First-principles data

r2SCAN+rVV10 run on monoclinic Ag₂HfSe₃ (C2/m), under 3 GPa finished: theoretical Eg (direct) = 0.959 eV
N12-SX run on monoclinic C₄H₄N₈O₂ (P2₁/c) finished: theoretical Eg (direct) = 3.481 eV
PBE0 run on orthorhombic BeSe₂ (Pnnm), under 6 GPa finished: theoretical Eg (direct) = 1.932 eV
DD-RSH-CAM run on alpha-SnSe (Pnma), shear strain of +1.2% between the [100] and [010] directions finished: theoretical Eg (direct) = 1.218 eV, median energy of optical transitions = 3.217 eV; vs experiment: unstrained SnSe (orthorhombic layered, Pnma): smallest direct gap 1.06 eV (single crystal, 300 K, spectroscopic ellipsometry)